Simulation summary

* Mg$_2$AlGa$_3$O$_8$ in R$\bar{3}$m: SG4 computed bandgap 3.5 eV
* RbHS (010) in P2$_1$/m, slab thickness = 5.0 Å: HSE12s computed bandgap 4.0 eV
* Ti$_2$GaGe$_3$ (110) in Amm2, slab thickness = 7.7 Å: OFR2 computed bandgap 0.0 eV
* Hf2Co2Zn in Immm, (100) surface, 8.0 Å film: HSE12 computed bandgap 0.0 eV
* Fr2Zn2Te3 in C2/m, (010) surface, 4.5 Å film: r2SCAN+D3(BJ) (remark: doubtful: the cells may differ in a second way, such as a distortion that only some of them made, so their differences needn't come from the stated change) computed bandgap 2.5 eV
* Ga$_2$SnTe in I$\bar{4}$2d: HSE06 computed bandgap 0.6 eV
* MgZn$_2$Te$_3$ (010) in Cc, slab thickness = 13.2 Å: HSE12s computed bandgap 2.8 eV
* Hg$_2$SnSiAs$_4$ in I$\bar{4}$: HISS computed bandgap 0.2 eV
* HfCoAl2 in Cmcm: HSE06 computed bandgap 0.0 eV
* Ba2CaBiO6 in R-3: HISS computed bandgap 0.0 eV
* Pd$_2$AuCu$_2$ (001) in C2/m, slab thickness = 8.6 Å: HSE06 computed bandgap 0.0 eV
* IrRh$_2$NiAl$_4$ in Amm2: PBEsol computed bandgap 0.0 eV
* CdZn$_2$STe$_2$ (11$\bar{2}$0) in P3m1, slab thickness = 6.4 Å: PBEsol+D3(BJ) computed bandgap 1.9 eV
* LaScO3 in P-6m2: HISS computed bandgap 3.6 eV [measured: LaScO3 (Pnma): band gap = 6.0 eV (onset of optical conductivity)]
* HfS in I41md: HSE06 computed bandgap 0.3 eV
* NiAuIn$_4$ in P4/mmm: HSE12 computed bandgap 0.0 eV